HSE06@PBE gives K2AuAs (Cmcm, orthorhombic) (+1% biaxial strain in the (001) plane) a calculated minimum direct band gap of 1.602 eV. GW (G₀W₀@PBE) predicts that rutile titanium dioxide (P4_2/mnm, tetragonal) (at 4.5 GPa) has a calculated minimum direct band gap of 3.198 eV. In the lab, TiO2 (rutile, P42/mnm) at ambient pressure shows a smallest direct gap of 3.2 eV. LDA predicts that ilmenite NaSbO3 (R-3) has a calculated minimum direct band gap of 2.875 eV. As measured, NaSbO3 (R-3) has a band gap of 3.6 eV (ilmenite). LDA predicts that ordered K0.75Na0.25LiS (P-43m, cubic) has a calculated minimum direct band gap of 2.897 eV. r2SCAN gives ordered Ge0.875Si0.125 (Pmn2_1, orthorhombic) a calculated minimum direct band gap of 0.251 eV. GW (G₀W₀@PBEsol) gives HfSnO4 (Cmmm, orthorhombic) a calculated minimum direct band gap of 3.977 eV. PBEsol gives Hf3Si3N8 (R3, rhombohedral) (+3.38% shear strain between [0001] and [1-100]) a calculated minimum direct band gap of 2.721 eV. HSE06@PBE gives SnSi5C6 (P3m1, trigonal) a calculated minimum direct band gap of 3.421 eV. HSE06 predicts that Sn2OF5 (C2/m) has a calculated minimum direct band gap of 3.623 eV. LDA gives ordered Mg0.5Zn0.5Se (R-3m, rhombohedral) (at 1 GPa) a calculated minimum direct band gap of 0.568 eV. GW (G₀W₀@PBE) predicts that tin dioxide (P6_3mc, hexagonal) (+1.5% biaxial strain in the (0001) plane) has a calculated minimum direct band gap of 2.328 eV. As measured, unstrained SnO2 (rutile, P42/mnm) has a band gap of 3.6 eV (direct, low temperature). PBE+D2 gives MoSnSi (P3212) a calculated minimum direct band gap of 0.364 eV. LDA predicts that ordered InP0.5As0.5 (P3m1, trigonal) (remark: doubtful: the gap is so narrow that the bands may be crossed or inverted) has a calculated minimum direct band gap of 0.091 eV. HSE06@PBE gives Al2SiO5 (C2/c) a calculated minimum direct band gap of 7.432 eV. Measurements on Al2SiO5 (Pnma) find a band gap of 9.1 eV (single crystal, XPS valence edge plus core-level electron energy loss onset). PW91 gives KLiTa2O6 (Cmmm) a calculated minimum direct band gap of 2.291 eV. HSE06@PBE gives Y3GeF5 (P-62m, hexagonal) a calculated minimum direct band gap of 1.158 eV.